Simulation summary

CaLi₂GeO₄ [I-42m]; r2SCAN; largest principal effective mass of holes 2.89 m_e; vertical energy spacing from the valence band edge to the next band below 0.30 eV; minimum CB to CB+1 separation ΔE_min around the CBM 1.84 eV; minimum energy spacing between the highest and second-highest valence bands near the band edge 0.25 eV
ZrNaRbSe₃ [C2/c]; r2SCAN; high-frequency dielectric constant 4.87
Mo₃NaRbO₁₀ [Pnma]; r2SCAN; magnetic moment per atom 0.00 μB per atom
fluorite-type Sn₂Pt; linear response in PBEsol; electron-phonon coupling constant λ 0.35
In₂CdI₈ [P-3]; rev-vdW-DF2; formation energy per atom -0.43 eV/atom
CaTiSiO5 [C2/c]; r2SCAN; volume 11.5 Å³ per atom [expt.: volume = 11.49 Å³/atom (diffraction)]
AlPt₂Mg₂ [I4/mmm]; r2SCAN; magnetic moment per atom 0.00 μB per atom
InGeTe₃ [R-3]; r2SCAN+rVV10; largest principal effective mass of holes 1.01 m_e; vertical energy spacing from the valence band edge to the next band below 0.43 eV; minimum CB to CB+1 separation ΔE_min around the CBM 0.38 eV; minimum energy spacing between the highest and second-highest valence bands near the band edge 0.00 eV; heaviest directional mass among electrons and holes 1.01 m_e
SnRa₃SeS₃ [R3m]; r2SCAN+rVV10; formation energy per atom -1.84 eV/atom
Cu₃PdN [Pm-3m]; PBEsol; αK_T (PBEsol, 300 K) 6.02 MPa/K
In₂Ru₂LaB [P4/mmm]; a learned potential, harmonic, on a structure that the potential relaxed and DFT didn't; lowest zone-center optical phonon frequency (MLIP, imaginary shown as negative) 77 1/cm; ML-potential frequency of the top Gamma-point phonon excluding the LO shift 481 1/cm; lowest cell-doubling zone-boundary phonon frequency (MLIP, imaginary modes shown as negative) 16 1/cm; frequency of the most unstable phonon mode with a machine-learned interatomic potential (negative, or 0 if all modes are stable) 0 1/cm; highest phonon frequency from a machine-learned interatomic potential 641 1/cm; MLIP-predicted mean phonon wavenumber 206 1/cm
PbB2O2F4 [P1]; r2SCAN; formation energy per atom -2.71 eV/atom
Cu₂YbP₂ [I4/mmm]; r2SCAN; computed band-gap energy 0.00 eV
Re₂CsP₂ [I4/mmm]; r2SCAN+rVV10; D_calc 8.50 g/cm3; energy above the convex hull of competing phases 104 meV atom⁻¹; E_coh 5.10 eV/atom; N(E_F) 0.51 per eV per atom
defect chalcopyrite Ga₂ZnTe₄; r2SCAN; D_calc 5.51 g/cm3; E_coh 2.79 eV/atom [expt.: density = 5.67 g/cm³ (defect chalcopyrite, structure type marked uncertain)]
NaPd3H2 [I4/mmm]; r2SCAN; magnetic moment per atom 0.00 μB per atom